First-principles data

When sodium cadmium phosphate (I-4, #82) (+3% biaxial strain in the (100) plane) is calculated with r²SCAN, the atomic volume is 16 A^3/atom. When unstrained NaCdPO4 (Pna21) is measured, the volume is 12.71 Å³/atom (diffraction).

We ran HSE06 on spinel cadmium indate and found that its theoretical electronic band gap is 2.5 eV.

When BiLaCs2S4 (P2/m, #10) is calculated with r2SCAN+D4, the ⟨ε∞⟩ is 5.493 and the directionally averaged long-wavelength refractive index is 2.344.

We ran PBEsol on SnRuHf (F-43m, #216) and found that its atomic volume is 21 A^3/atom.

We ran PBEsol on NaRbGe2H6 (Pm, #6) and found that its formation energy per atom is -0.1 eV/atom.

We ran HSE06 on Zn3CdMgSe5 (Imm2, #44) and found that its theoretical minimum direct energy gap is 2.274 eV.

We ran vdW-DF3-opt2 on AlZn2AgSe4 (I-42m, #121) and found that its theoretical minimum direct energy gap is 1.048 eV.

When AlNb2C (R-3m, #166) (+1.5% biaxial strain in the (0001) plane) is calculated with r2SCAN+D3(BJ), the atomic volume is 15 A^3/atom.

When Zn3CdSe2Te2 (Cm, #8) (+3.6% biaxial strain in the (001) plane) is calculated with HSE06, the atomic volume is 28 A^3/atom.

We ran r²SCAN on tin niobate (C2/c, #15) (-4.5% biaxial strain in the (001) plane) and found that its theoretical minimum direct energy gap is 1.837 eV.

When Cu2HfCa (P4/mmm, #123) is calculated with AM05, the atomic volume is 19 A^3/atom.

When cubic zirconium nitride (+3% biaxial strain in the (111) plane, other dimensions held) is calculated with PBEsol, the phonon resistivity ρph perpendicular to c at room temperature is 15.18 micro-ohm cm, the phonon-limited resistivity along the c axis at room temperature is 14.84 micro-ohm cm, the electron-phonon coupling strength λ is 0.791 and the electronic mean free path at room temperature is 4.816 nm. As measured, unstrained ZrN (Fm-3m) has an electron–phonon coupling constant of 0.627 (by McMillan's formula from the critical temperature). As measured, unstrained ZrN (NaCl type, Fm-3m) has a resistivity of 13.6 μΩ cm (298 K). As measured, unstrained ZrN (cubic, Fm-3m) has a resistivity of 20 μΩ cm (293 K).